Simulation summary

CrSiTe3 (R-3), isolated sheet, 1 layer | vdW-DF-cx | mean electron mass: 0.62 m_e
MoW2N3 (Cm), substitutional vanadium on the Mo site, 1 in 6 | rVV10 | density of states within about 0.4 eV of the Fermi level: 0.532 states/eV per atom
ZrCdN2 (R-3m) | GGA-PBEsol (remark: without LO-TO splitting) | top optical phonon: 586 cm-1
Sb2Se3, isolated sheet | SCAN | ionization energy: 5.33 eV
MnP-type PdSi(010), 5.2 Å film | GGA-PBE (remark: doubtful) | density of states within about 0.2 eV of the Fermi level: 0.391 states/eV per atom
CdZn3Mg2SSe5 (P3m1) | GGA-PBEsol (remark: doubtful: it includes the strain energy of another functional's geometry) | energy of mixing from Mg2Zn4SSe5 and Mg2Cd4SSe5 in the P3m1 structure: 13.74 meV/atom
Bi2Sb2S3Te3, substitutional Pb on the Sb site (Pb_Sb) (6-fold site) in a sheet, 1 in 4 | r²SCAN (remark: doubtful: the moment doesn't fit the electron count, so bands are partly filled on this k-mesh) | net spin moment of the cell: 0.752 μB | largest spin moment on one atom: 0.056 μB
Ga3AsSb2 (P3m1), substitutional Sn on the Sb site (Sn_Sb) (site 1 of 2), under +3% of biaxial strain in the (0001) plane ({111} on the underlying cubic axes), 1 in 8 | LDA | substitution energy: 0.62 eV
α-GeSe (Pnma), isolated sheet, 3 layers | HSE06@PBE | calculated band gap: 1.36 eV; vs lab value: GeSe (Pnma): band gap 1.26 eV (nanostructure, 4 layers, diffuse reflectance)
HfSe2 (P-3m1), substitutional P on the Se site (P_Se), under -3% of biaxial strain in the (0001) plane, 1 in 18 | PET-MAD-S 1.6+D3(BJ) (machine-learned potential) | substitution energy: 1.84 eV
SnGe2Si5C4 (Pm) | GGA-PBEsol (remark: doubtful: it includes the strain energy of another functional's geometry) | energy of formation: 0.52 eV/atom
Zr2Nb3Si2N3 (Cm) | GGA-PBEsol | density: 6.873 g/cm³ | mean distance to the nearest neighbour: 2.233 Å | lattice constant a: 10.17 Å | lattice constant b: 3.163 Å | lattice constant c: 9.702 Å | β of the conventional cell: 120.0 °
Ca2SrF6(110) (Immm), 9.8 Å film | GGA-PBE | mean distance to the nearest neighbour: 2.392 Å | distance between the film's outermost nuclei: 8.106 Å | shortest distance between two atoms: 2.360 Å
Sn2GeSi(11-20) (R3m), 8.5 Å film, hydrogen-capped | PW91 (remark: doubtful: it includes the strain energy of another functional's geometry) | surface energy relative to the bulk and H2 molecules: 0.124 J/m²
BiSb3S3Te3 (Cm), neutral native S interstitial (S_i), 30-atom cell, from the pure elements | LDA (remark: doubtful: it includes the strain energy of another functional's geometry) | defect formation energy: 0.54 eV
CrF3 (R-3c), neutral F vacancy, 32-atom cell | GGA-PBE | mean outward shift of the defect site's first shell of neighbours: 0.019 Å | largest shift of a host atom: 0.083 Å
Cd2BaP2(10-11) (P-3m1), 3.4 Å film | PBE+D4 | electron affinity: 2.68 eV
NiPtCo (P2/m) | GGA-PBE | lattice constant a: 4.460 Å | lattice constant b: 2.663 Å | lattice constant c: 6.407 Å | density: 13.66 g/cm³ | mean distance to the nearest neighbour: 2.547 Å | β of the conventional cell: 92.13 °
SnHfZrSr3O9 (Amm2) | MACE-MPA-0 (machine-learned potential) (remark: doubtful: the cell and its end members may not have kept one structure) | energy of mixing from Sr3ZrSn2O9 and Sr3ZrHf2O9 in the Cmmm structure: -2.753 meV/atom
ZnCdTe2(11-20) (P3m1), 6.6 Å film | GGA-PBEsol | ionization energy: 5.47 eV
YLa(11-20) (P-6m2), 7.1 Å film | LDA | calculated band gap: 0.00 eV; vs lab value: bulk YLa (phase not stated): band gap 0 eV (a metal, no gap)
NbZrN2 (P-6m2), neutral vacancy on the Nb sublattice (V_Nb), 36-atom cell | r²SCAN | density of states within about 0.4 eV of the Fermi level: 0.356 states/eV per atom
HfO2 (Pca21), (100) surface, 5.3 Å film | HSE06@PBE | ionization energy: 8.51 eV
InAlN2 (P3m1), S substituting for N (next to 4 In), 25% S | r²SCAN | calculated gap between filled and empty levels: 0.000 eV